Calculated properties

Within r2SCAN meta-GGA, the (202̄1) facet of DyMgPd [P6̄2m, #189] is found to have a surface energy of 1.1 J/m2.

rhodplumsite (Rh₃Pb₂S₂) was studied in r2SCAN meta-GGA, where its spin polarisation of the current, negative for the minority spin equals 0.00 %, its lowest plasma frequency of any direction equals 2.55 eV, its highest plasma frequency of any direction equals 2.80 eV, its resistivity times mean free path equals 23.2 10⁻¹⁶ Ω m², its resistivity times mean free path, along the best axis equals 21.6 10⁻¹⁶ Ω m² and its resistivity times mean free path, along the worst axis equals 27.5 10⁻¹⁶ Ω m².

Within DFT (PBEsol), the (101) facet of YCo₂B₂C [I4/mmm, #139] (no spin) is found to have a surface energy of 2.6 J/m2.

Within r2SCAN+rVV10, Rb₃Au₃As₂ [R3̄m, #166] is found to have a calculated least direct gap of 1.54 eV.

Gd₃SbO₇ [Cmcm, #63] was studied in HSE06 hybrid DFT, where its calculated least direct gap equals 4.94 eV and its calculated band gap with spin-orbit coupling equals 4.62 eV.

Within r2SCAN meta-GGA, CaPdGa [Pnma, #62] is found to have a volume of 20 Å³/atom.

CdIn₄P₄Se [R3m, #160] was studied in HSE06 hybrid DFT, where its volume equals 26 Å³/atom.

LiPt₇ [Fm3̄m, #225] was studied in the Boltzmann equation for a metal (r2SCAN, scaled by Ziman's formula, with PBEsol's spin-orbit correction), where its phonon-limited resistivity at 77 K by Ziman's formula equals 3.00 μΩ cm.

Within r2SCAN meta-GGA, Sr₂NiSi₃ [P6̄2m, #189] is found to have a net moment of 0.0 μB/atom.

Within r2SCAN meta-GGA, Na₃Ag₃W₂O₆F₆ [R3̄, #148] is found to have a volume of 13 Å³/atom. Measurements on it find a volume of 13.63 Å³/atom (diffraction).

Within a calculation of effective masses (r2SCAN on HSE06+D3's structure, without spin-orbit coupling), GeIBr [R3̄m, #166] is found to have a distance from the holes' edge to the other spin's of 0.00 eV.

L12 FePt₃ [Pm3̄m, #221] was studied in DFT (PBEsol), where its largest spin polarisation along any direction of a current that phonons alone scatter equals 0.00 %, its size of the mean spin polarisation of a current that phonons alone scatter equals 0.00 % and its phonon-limited resistivity at 300 K along the best direction equals 19.45 μΩ cm.

Within HSE06 hybrid DFT, θ-alumina [C2/m, #12] is found to have a calculated least direct gap of 6.91 eV, a density of 3.62 g/cm³ and an energy above competing phases of 21 meV/atom. As measured, it has a density of 3.69 g/cm³ (θ). As measured, Al2O3 (sapphire, R-3c) has a band gap of 9.0 eV (300 K).

Within HSE06 hybrid DFT, SrY₂S₄ [Pnma, #62] (temperature: 300) is found to have a lattice thermal conductivity along c at 300 K by the Boltzmann equation in HSE06 of 1.88 W/(m K).

FeAlSi [I4mm, #107] (temperature: 300) was studied in self-consistent phonons (a learned potential corrected by r2SCAN, on DFT's structure as the potential relaxed it when warm), where its lowest static frequency in the superlattice at 300 K by SCPH in a potential corrected to r2SCAN equals 93 cm⁻¹, its static frequency of the softest mode that doubles the cell at 300 K by SCPH in a potential corrected to r2SCAN equals 119 cm⁻¹, its static frequency of the lowest optical mode at Γ at 300 K by SCPH in a potential corrected to r2SCAN equals 271 cm⁻¹, its anharmonicity σ, with zero-point motion, at 300 K by SCPH in a potential corrected to r2SCAN equals 0.17, its volume at 300 K by SCPH in a potential corrected to r2SCAN equals 12.22 Å³ per atom and its vibrational free energy at 300 K by SCPH in a potential corrected to r2SCAN equals 26.1 meV per atom.

Within Boltzmann equation in the hybrid HSE06, V₄O₇ (tetravanadium heptoxide) [P1̄, #2] is found to have a share of the lattice thermal conductivity that is tunnelling between modes at 300 K by the Boltzmann equation in HSE06 of 5.63 % and a mean width of the phonons, as a share of their frequency, in HSE06 at 300 K of 1.3 %.

HgGa₄As₄S [R3m, #160] was studied in HSE06 hybrid DFT, where its least vertical distance from the electrons' band to the next, near its edge, in HSE06, up to 5 eV equals 0.56 eV.

Li2ThPt2 [R-3m] was studied in r2SCAN meta-GGA, where its resistivity at 300 K of a square wire 8 nm wide in r2SCAN equals 26.7 μΩ cm.

Within HSE06 hybrid DFT, HgBeS₂ [I4̄2d, #122] is found to have a calculated least direct gap of 2.53 eV, a density of 5.94 g/cm³ and an energy above competing phases of 39 meV/atom.

Within r2SCAN meta-GGA, Ca2RhCu3 [R-3m] is found to have a shear modulus of 37 GPa and a Young's modulus of 98 GPa.

AgIn₃As₂Te₂ [P4̄m2, #115] was studied in r2SCAN+rVV10, where its bulk modulus equals 52 GPa.

Within r2SCAN+U, CrSbO₄ (chromium antimonate) [Cmmm, #65] is found to have an energy of formation of -2.0 eV/atom.

Cu2MnAl Heusler alloy [Fm-3m] was studied in r2SCAN meta-GGA, where its volume equals 13 Å³/atom. Experimentally, Cu2MnAl (Fm-3m) has a volume of 13.17 Å³/atom (diffraction).

Ca₂GeO₄ (calcium orthogermanate) [Imma, #74] (temperature: 300, mass of: Ca, mass: 24.3) was studied in Boltzmann equation in r2SCAN, with Ca's mass set to 24.3, where its mean lattice thermal conductivity at 300 K by the Boltzmann equation in r2SCAN, with one element's mass changed equals 8.35 W/(m K), its lattice thermal conductivity in its best direction at 300 K by the Boltzmann equation in r2SCAN, with one element's mass changed equals 10.11 W/(m K), its lattice thermal conductivity in its worst direction at 300 K by the Boltzmann equation in r2SCAN, with one element's mass changed equals 7.33 W/(m K), its ratio of the best direction's lattice thermal conductivity to the worst's at 300 K by the Boltzmann equation in r2SCAN, with one element's mass changed equals 1.38, its mean lattice thermal conductivity with one isotope of each element at 300 K by the Boltzmann equation in r2SCAN, with one element's mass changed equals 8.43 W/(m K) and its mean width of the phonons, as a share of their frequency, at 300 K by the Boltzmann equation in r2SCAN, with one element's mass changed equals 1.40 %.